Simulation summary

We ran MACE-MPA-0 (machine-learned potential) on Nb1 P2 Ta1 [No. 156] (remark: without LO-TO splitting) and found that its top optical phonon is 356 cm-1.
We ran LDA on As1 Mn2 Sb1 [No. 187] and found that its net moment is 1.41 μB/atom.
When NiCO3 [R-3c] (spins ferromagnetic) is calculated with GGA-PBEsol, the largest spin moment on one atom is 1.600 μB. As measured, NiCO3 (R-3c) has an ordered moment of 1.9 μB (for Ni, at 4.5 K, by neutron diffraction, on a powder).
We ran LDA on Co3 Ru1 Si4 [No. 146] and found that its density of states within about 0.2 eV of the Fermi level is 0.759 states/eV per atom and its largest spin moment on one atom is 0.001 μB.
When Cd1 Mg1 S1 Se1 [No. 160] (uniaxial ε_[11-20] = +2.25%, ε$_{⊥}$ = 0) is calculated with GGA-PBEsol, the mean distance to the nearest neighbour is 2.508 Å, the shortest distance from S to its first shell of neighbours is 2.453 Å and the longest distance from S to its first shell of neighbours is 2.566 Å.
When Ga2AsSb [R3m] is calculated with LDA (remark: doubtful), the density of states within about 0.2 eV of the Fermi level is 0.027 states/eV per atom.
We ran GGA-PBEsol on Pb2ZrTiO6 [I4mm] (+2% biaxial strain in the (001) plane) and found that its strain normal to the (001) plane is -2.190 %.
We ran GGA-PBEsol on La1 Na1 O6 Ti2 [No. 38] (+2.4% equibiaxial strain in (010), other strain components zero) (remark: doubtful) and found that its hole mass (harmonic mean over directions) is 1.299 m_e.